Calculations on PbSn2Si5 (space group Pm, no. 6) (biaxially strained by +1.2% in the (001) plane) with SevenNet-0 (machine-learned potential) yield a volume per atom of 26.8 Å³ per atom.
Calculations on Hg7SeSTe5 (space group Cm, no. 8) with PET-OMAD-S (machine-learned potential) yield a volume per atom of 32.2 Å³ per atom.
With PBE+D3(BJ), we obtain for NiPdTe4 (space group P2/m, no. 10) (biaxially strained by -3% in the (001) plane) a volume per atom of 22.1 Å³ per atom.
With vdW-DF-cx, we obtain for Nb4MoC2N3 (space group R-3m, no. 166) (under 5 GPa) a volume per atom of 10.6 Å³ per atom.
Calculations on TlSe-type GaInSe2 with r2SCAN yield a volume per atom of 26.1 Å³ per atom.
Calculations on NiSe (space group P4/nmm, no. 129) with LDA yield a volume per atom of 15.7 Å³ per atom. In the lab, NiSe (P63/mmc) shows a volume of 15.51 Å³/atom (diffraction).
With PET-OMAD-S (machine-learned potential), we obtain for Sn3Ge3N8 (space group Pm, no. 6) (biaxially strained by +2.25% in the (001) plane) a volume per atom of 14.6 Å³ per atom.
Calculations on Ga3AsP2 (space group P3m1, no. 156) with PBEsol yield a volume per atom of 20.9 Å³ per atom.
Calculations on GaInN2 (space group P3m1, no. 156) (uniaxial [0001] strain of +1%) with PBE yield a volume per atom of 14.0 Å³ per atom.
Calculations on CeSi (space group Pnma, no. 62) (uniaxial [010] strain of -2%) with CHGNet 0.3.0 (machine-learned potential) yield a volume per atom of 22.8 Å³ per atom. Experimentally, unstrained CeSi (Pnma) has a volume of 24.42 Å³/atom (diffraction).
Calculations on CrGeO3 (space group R-3, no. 148) with r2SCAN yield a volume per atom of 12.7 Å³ per atom.
Calculations on GaBAsSb (space group P3m1, no. 156) with LDA yield a volume per atom of 19.1 Å³ per atom.
With r2SCAN, we obtain for CsSnIBr2 (space group P4/mmm) a volume per atom of 42.8 Å³ per atom.
Calculations on CuIn4 (space group I4/mmm) (+2% uniaxial strain along [001]) with PET-MAD-S 1.6 (machine-learned potential) (remark: doubtful: it relaxed to a cell whose proportions differ from the given one's by over 8%) yield a volume per atom of 22.4 Å³ per atom.
Calculations on WMo3S5Se3 (space group Cm) with PBE+D3(BJ) yield a volume per atom of 18.2 Å³ per atom.
With PBEsol, we obtain for TiYO3 (space group Pm-3m, no. 221) a volume per atom of 11.3 Å³ per atom. As measured, TiYO3 (Pnma) has a volume of 11.47 Å³/atom (127 K, diffraction).